We ran r2SCAN with spin–orbit coupling on holes in SrIr2B2 (Fddd) (remark: The undoped crystal's own electrons and holes change the coefficient by 10 μV/K or more up to 10²¹ per cm³ at 300 K, up to 10²¹ at 600 K and up to 10²¹ at 900 K, and the second set's often at heavier doping and lower temperature too. Those values hang on the overlap, and on giving electrons and holes the same relaxation time. r2SCAN can close a real gap. HSE06 gives these bands no gap) and found that its Seebeck coefficient at 600 K (doping 1e+18 per cm³) is 30 μV/K, its Seebeck coefficient at 600 K (doping 1e+19 per cm³) is 30 μV/K, its Seebeck coefficient at 600 K (doping 1e+20 per cm³) is 31 μV/K and its Seebeck coefficient at 600 K (doping 1e+21 per cm³) is 33 μV/K.
In the lab, LaRu2Al2B (P4/mmm) shows a volume of 16.73 Å³/atom (295 K, diffraction). When LaRu2Al2B (P4/mmm) is calculated with DFT (r2SCAN), the zero point swelling is 0.46 % of volume, the volume at 300 K is 16.95 Å³/atom, the density at 300 K is 6.63 g/cm³, the static bulk modulus is 134 GPa, the bulk modulus at 0 K is 132 GPa and the bulk modulus at 300 K is 130 GPa.
We ran DFT (r2SCAN) on Li2PO2N (Cmc2_1) (for T = 600 K) and found that its lattice thermal conductivity is 8.3 W/(m K), its isotopically pure lattice thermal conductivity is 8.3 W/(m K), its lattice thermal conductivity in 100 nm grains is 6.5 W/(m K), its lattice thermal diffusivity is 2.2 mm²/s, its isochoric heat capacity is 3.75 MJ/(m³ K) and its heat capacity weighted anharmonic linewidth percent of frequency is 2.6.
Measurements on SrCl2·2H2O (C2/c) find a formation enthalpy of -1438 kJ/mol for SrCl2(H2O)2 (298 K). We ran r2SCAN+rVV10 on SrCl2·2H2O (C2/c) and found that its energy of formation is -1.7 eV/atom.